Zn3Al2Te6 in R3 was studied in HSE06, where its calculated band gap equals 2.53 eV.

MnFe4B2P in I4/mcm was studied in r2SCAN, where its formation energy per atom equals -0.32 eV atom⁻¹.

Within first-order quasi-harmonic phonons in HSE06 (with r²SCAN's k-mesh correction), lutetium pyrosilicate in C2/m is found to have a V(300 K) from first-order QHA with HSE06 of 12.70 Å3/atom and a proportion of the positive thermal expansion contribution cancelled by negative-Grüneisen phonons at 300 K in HSE06 of 27 %. When it is measured, the volume is 12.51 Å³/atom (293 K, diffraction).

PbNb5Se8 in C2/m was studied in r2SCAN, where its formation energy per atom equals -0.90 eV atom⁻¹.

Within a fit to the RPA's screening (on r²SCAN's bands), CaRh2O4 in Pnma is found to have a reciprocal screening length of 1.48 Å⁻¹.

Within r2SCAN, titanium(II) sulfide in P-6m2 is found to have a formation energy per atom of -1.65 eV atom⁻¹. Experiment gives TiS (NiAs type, P63/mmc) a formation enthalpy of -271.96 kJ/mol, or -1.4093 eV/atom (298 K).

Within phonons alone in r²SCAN, at 300 K, BaZn3Al2 in Cmcm is found to have an electron mean free path λ at 300 K (r2SCAN, with any SOC correction) of 7.6 nm and a ρ_ph(300 K) of 36.27 μΩ cm.

Ba2Pd(AsO4)2 in C2/m was studied in HSE06, where its calculated direct band gap equals 3.67 eV.

Within r2SCAN, Sc5Pt4Hg in R-3m is found to have a shear elastic modulus of 35 GPa and a tensile modulus of 96 GPa.

Within r2SCAN, Hf8N5 in P-4m2 is found to have a volumetric mass density of 13.42 g/cm³, a ΔE vs. competing phases of 76 meV/atom, a cohesive energy of the solid of 7.23 eV atom⁻¹ and a total DOS at the Fermi energy of 0.43 per eV per atom.

ordered Mg0.5Hg0.5SiP2 in I-4 was studied in HSE06, where its calculated band gap equals 2.20 eV.

Within Boltzmann equation in r²SCAN+rVV10, CdGa4Bi4S in R3m (remark: without scattering by electrons; metallic, and in good metals electrons carry most of the heat; the lattice part leaves out scattering by electrons, so may be too high) is found to have a r2SCAN Boltzmann-transport lattice thermal conductivity anisotropy (highest/lowest direction) at 300 K of 1.43, a r2SCAN BTE phonon thermal conductivity κ_ph in the direction of poorest heat conduction at 300 K of 5.68 W m-1 K-1 and an average lattice thermal conductivity at 300 K from the Boltzmann transport equation with r2SCAN of 7.30 W m-1 K-1.

FeZrSbO6(2-1-11) surface in P312 was studied in r2SCAN, where its specific surface energy equals 1.39 J/m^2.

Within r²SCAN+rVV10, RbTl2Sn2 in I4/mmm is found to have a volumetric mass density of 7.32 g/cm³, a ΔE vs. competing phases of 15 meV/atom, a cohesive energy of the solid of 2.65 eV atom⁻¹ and a total DOS at the Fermi energy of 0.27 per eV per atom.

Within r2SCAN, NbB3 in C2/c is found to have a formation energy per atom of -0.52 eV atom⁻¹.

Within PBEsol, Ti4C3N in R-3m is found to have a bulk resistivity at room temperature of 13.4 μΩ cm.

Within r2SCAN, CaPtGe3 in I4mm is found to have a volumetric mass density of 7.59 g/cm³, a cohesive energy of the solid of 4.47 eV atom⁻¹ and a total DOS at the Fermi energy of 0.285 per eV per atom.

Within Boltzmann equation in r²SCAN+rVV10, Bi2SbTe3 in P-3m1 is found to have a wave-like tunneling fraction of the lattice thermal conductivity at 300 K from the Boltzmann transport equation with r2SCAN of 7.02 % and a mean relative phonon linewidth at 300 K (dispersion-corrected r2SCAN) of 1.8 %.

NiAs-type nickel antimonide was studied in r2SCAN, where its magnetic moment per atom equals 0.00 Bohr magnetons per atom.

Within r²SCAN+rVV10, La3TiO in Pm-3m is found to have a formation energy per atom of -1.13 eV atom⁻¹.

Y12Cu5Bi in Immm was studied in r²SCAN, with independent particles, where its k (film, λ = 193 nm) equals 1.45, its real part of the film's complex refractive index at 193 nm equals 1.16 and its absorber thickness for OD = 3 at λ = 193 nm equals 77 nm.

Within HSE06+D3, Li2ZnGeTe4 in I-4 is found to have a magnetic moment per atom of 0.00 Bohr magnetons per atom.

Within HSE06+D3, ordered Hg0.8Zn0.2Te in R3m is found to have a calculated direct band gap of 0.34 eV, a volumetric mass density of 7.75 g/cm³ and a ΔE vs. competing phases of 12 meV/atom.

Ca2CdAs2 in Cmc21 was studied in HSE06+D3, where its formation energy per atom equals -1.10 eV atom⁻¹.